Simulation summary

At the G0W0@r²SCAN level, ZrMo2O8 [C2/m] shows a calculated band gap by G0W0 of 4.78 eV. According to r2SCAN meta-GGA, a (110) slab of cubic Pt6ZnIn [#225] has a surface energy of 1.6 J/m2. At the HSE06 hybrid DFT level, cubic NbCoSn [#216] shows a calculated least direct gap of 1.68 eV and a calculated band gap with spin-orbit coupling of 1.41 eV. At the r2SCAN meta-GGA level, BaTaO3 [Pm-3m] shows a net magnetic moment of 0.0 μB/atom. According to RPBE, a (101) slab of orthorhombic Ta6V3Ni3C2 [#44] has an adsorption energy of N by RPBE of -2.21 eV. According to HSE06 hybrid DFT, Ge8Te7Se [R3m] has a calculated band gap of 0.6 eV. At the r²SCAN+rVV10 level, a (311) slab of cubic In32GeP31 [#215] shows a surface energy of 1.0 J/m2. According to r²SCAN with the RPA's correction, a neutral Ga-site vacancy (V_Ga) in cubic Sc3GaO [#221] has an energy of a vacancy of Ga with the RPA's correction of 3.42 eV. According to r2SCAN meta-GGA, a neutral Se-site vacancy (V_Se) in cubic Na3AsSe3 [#198] has a change of the net moment by a vacancy of 0.00 μB. According to r²SCAN+rVV10, cubic PbGe7 [#215] has an elongation of the equilibrium shape of 1, a flatness of the equilibrium shape of 1, a mean surface energy of the equilibrium shape of 0.96 J/m², a formation energy of a 5 nm particle of 0.296 eV per atom, a sphericity of the equilibrium shape of 0.98 and a share of the equilibrium shape on {100} of 8 %. According to r2SCAN meta-GGA, rhombohedral Sc6TeO12 [#148] has an electronic permittivity by r2SCAN of 4.34. At the optB86b-vdW level, ikunolite (Bi4S3) shows a volume of 28 Å³/atom. When it is measured, the volume is 27.83 Å³/atom (diffraction). According to r2SCAN meta-GGA, tetragonal Rh4Pt5 [#139] has a net magnetic moment of 0.5 μB/atom. At the HSE06 hybrid DFT level, BaSr3Ti4O12 [Im-3m] shows a calculated band gap with spin-orbit coupling of 3.34 eV. In experiments on Ba0.25Sr0.75TiO3 (alloy, Pm-3m), the band gap is 3.4 eV (film, UV-vis spectrophotometry). According to r2SCAN meta-GGA, a (001) slab of orthorhombic SrGd2O4 [#62] has an ionization energy of 5.1 eV. According to RPBE, a (401) slab of monoclinic thallium antimonide [#12] has a work function of 3.3 eV. At the DFT (PBEsol) level, orthorhombic Hf2TiN [#71] shows a formation energy of -1.0 eV/atom. According to HSE06 hybrid DFT, tetragonal strontium gallium tantalate [#87] has a calculated least direct gap of 5.72 eV. At the r2SCAN meta-GGA level, a (001) slab of orthorhombic Ca4Zn3Si [#25] shows a surface energy of 0.5 J/m2. According to r²SCAN+U, orthorhombic FeAlF5 [#71] has a largest atomic moment of 3.42 μB, a magnetisation of 0.00 T and a lead of parallel spins over the best other order of -1 meV per magnetic atom. According to r2SCAN meta-GGA, cubic LiRh [#221] (remark: the magnetic order is undecided) has a largest atomic moment of 0.37 μB, a magnetisation of 0.18 T, a size of the spin polarisation at Fermi level of 35 % and a lead of parallel spins over the best other order of 3 meV per magnetic atom. At the HSE06 hybrid DFT level, tetragonal AgGaSnSe4 [#82] shows a calculated least direct gap of 1.83 eV and a calculated band gap with spin-orbit coupling of 1.71 eV. Experiment gives AgGaSnSe4 (tetragonal) a band gap of 1.7 eV. At the RPBE level, the (11-20) surface of Fe12GaSi3 [R-3m] shows an adsorption energy of O by RPBE of -0.64 eV, an adsorption energy of C by RPBE of 1.21 eV and an adsorption energy of C less that of O by RPBE of 1.85 eV. At the RPBE level, a (0001) slab of hexagonal TiPtAl [#194] shows an adsorption energy of CO by RPBE of -1.20 eV.